Computed values

At the DFT (PBEsol) level, TiRu₂MoN₄ (#164) (at 3 GPa) shows a volume of 9.6 Å³/atom.
At the BLYP+D3 level, C₃H₉ClSi (#11) (at 1.5 GPa) (remark: doubtful) shows a mean electron mass of 0.58 m_e.
Experimentally, C24H16 (P21) at ambient pressure has a volume of 9.31 Å³/atom (293 K, diffraction). At the r2SCAN+D3(BJ) level, C₂₄H₁₆ (#4) (at 4 GPa) shows a volume of 7.6 Å³/atom.
At the DFT (PBEsol) level, TaWMo₂Co₁₂ (#187) shows an energy of formation of -0.16 eV/atom.
According to SevenNet-l3i5 (machine-learned potential), Cr₄TiSe₈ (#164) has an elastic constant C44 of 31.16 GPa, a Poisson's ratio (Hill average) of 0.252, a longitudinal speed of sound in a polycrystal of 3.955 km/s, a transverse speed of sound in a polycrystal of 2.277 km/s and an elastic Debye temperature of 274.2 K.
According to HSE06 hybrid DFT, Y₄Ir₇Pb₆ (#229) has a volume of 20.3 Å³/atom.
Experimentally, unstrained ZnSiP2 (I-42d) has a = 5.4, c = 10.44 Å and a density of 3.39 g/cm³ (X-ray). According to HSE06 hybrid DFT, chalcopyrite zinc silicon phosphide ((001)-plane biaxial strain: +0.8%) has a lattice constant a of 5.446 Å, a lattice constant c of 10.39 Å, a density of 3.351 g/cm³, a mean distance to the nearest neighbour of 2.291 Å, a shortest distance from P to its first shell of neighbours of 2.258 Å and a longest distance from P to its first shell of neighbours of 2.390 Å.
According to BEEF-vdW, FeMn (#221) has a volume of 11.2 Å³/atom.